Computed values

PET-OMat-S (machine-learned potential) gives Y3TiCd5Si6 (P31m) a shear modulus (Hill average) of 36.63 GPa, a Young's modulus (Hill average) of 93.35 GPa, a highest zone-centre vibration of the computed cell of 328.8 cm⁻¹ and an energy of mixing from YTi2Si2 and YCd2Si2 in the P-3m1 structure of -37.76 meV/atom. DFT (LDA) predicts that a (110)-oriented surface of fcc Co (7.5 Å film) has a density of states within about 0.2 eV of the Fermi level of 1.070 states/eV per atom, a spin polarisation near the Fermi level of -68.79 % and a largest spin moment on one atom of 1.785 μB. PET-MAD-S 1.6 (machine-learned potential) gives a neutral Al-on-Ag antisite in AgAl3 (Cmmm) (32-atom cell, Ag-rich) a formation energy of 0.00 eV. MACE-MPA-0 (machine-learned potential) gives the point defect V(Se)⁰ (site 2 of 2) in ordered NbS1.5Se0.5 (P3m1) (36-atom cell, from the pure elements) (remark: doubtful: it includes the strain energy of another functional's geometry) a formation energy of 2.12 eV. DFT (LDA) predicts that a (010)-oriented surface of LaYO3 (P21/m) (3.7 Å film) has an electron affinity of 1.75 eV. DFT (r2SCAN) predicts that a (10-11)-oriented surface of ThCu2 (P6/mmm) (10.1 Å film) has a density of states within about 0.2 eV of the Fermi level of 0.786 states/eV per atom. PBE+D4 gives a (11-20)-oriented surface of ordered CdS0.5Se0.5 (R3m) (4.2 Å film) an electron affinity of 3.76 eV. PET-OMat-S+D3(BJ) (machine-learned potential) gives ordered W0.5Mo0.5SeTe (Pm) (remark: without LO-TO splitting) a highest zone-center phonon frequency of 312 cm-1. MACE-MPA-0 (machine-learned potential) gives FeNiB2 (Pmc21) a volume of 7.9 Å³/atom. MACE-MPA-0 (machine-learned potential) predicts that HfNbGe2O8 (P422) has a formation energy of -2.45 eV/atom. PET-OMat-S (machine-learned potential) predicts that a (111)-oriented surface of CaF2-type CoSi2 (6.2 Å film) has a surface energy of 1.28 J/m2. DFT (PBE) predicts that paraelectric LiNbO3 (R-3c) has a lattice constant a of 5.221 Å, a lattice constant c of 13.79 Å, a density of 4.524 g/cm³, a mean distance to the nearest neighbour of 1.987 Å and a mean distance from Nb to its 6 nearest neighbours of 1.996 Å. As measured, it has a = 5.138, c = 13.499 Å (diffraction). As measured, LiNbO3 (trigonal, R3c) has a density of 4.64 g/cm³ (X-ray density). PET-OMAD-S (machine-learned potential) gives the (010) surface of CaLaCu4Ge4 (C2/m) (8.4 Å film) a surface energy of 1.15 J/m2. DFT (PBE) predicts that the point defect Si(Pt)⁰ in Pt2Si3 (P63/mmc) (40-atom cell) has a mean outward shift of the defect site's first shell of neighbours of 0.045 Å and a largest shift of a host atom of 0.361 Å. DFT (LDA) predicts that the point defect Ge(Si)⁰ (4-fold site) in Si2CGe (R3m) (28-atom cell) has a largest shift of a host atom of 0.076 Å. DFT (LDA) gives the point defect Cl(i)⁰ in CdI2-type MgCl2 (under +1% of biaxial strain in the (0001) plane, 72-atom cell) a net spin moment of the cell of 1 μB and a largest spin moment on one atom of 0.519 μB. HSE06@PBE predicts that rutile GeO2 (P42/mnm) has a computed smallest direct gap of 3.431 eV. When GeO2 (P42/mnm) is measured, the band gap is 4.68 eV (rutile). DFT (PBE) predicts that Fe6ZnHgC2 (Fm-3m) has a net magnetic moment of 0.84 μB/atom. DFT (PBE) predicts that a (11-20)-oriented surface of AuCu3OS (R3m) (13.1 Å film) has a mean distance to the nearest neighbour of 1.984 Å, a distance between the film's outermost nuclei of 10.75 Å and a shortest distance between two atoms of 1.875 Å. DFT (PBEsol) predicts that ordered Hf0.5Ti0.5Se2 (C2/m) has a density of states within about 0.2 eV of the Fermi level of 0.218 states/eV per atom. SevenNet-0 (machine-learned potential) predicts that the point defect As(C) (site 2 of 5) in 15R-SiC (1 in 20) has a substitution energy of 2.96 eV. PBEsol+D3(BJ) predicts that a 2D slab of CuI (P3m1) (2 layers) has an electron affinity of 2.46 eV. When CuI (F-43m) is measured, the electron affinity is 2.1 eV. rVV10 predicts that BN (P-6m2) has a lattice constant a of 2.516 Å and a lattice constant c of 6.628 Å. Experiment gives it a = 2.504, c = 6.674 Å (α-BN, graphite type). DFT (PBE) predicts that a (11-20)-oriented surface of IrRh2 (P-3m1) (4.1 Å film) has a mean distance to the nearest neighbour of 2.557 Å, a distance between the film's outermost nuclei of 2.523 Å and a shortest distance between two atoms of 2.474 Å.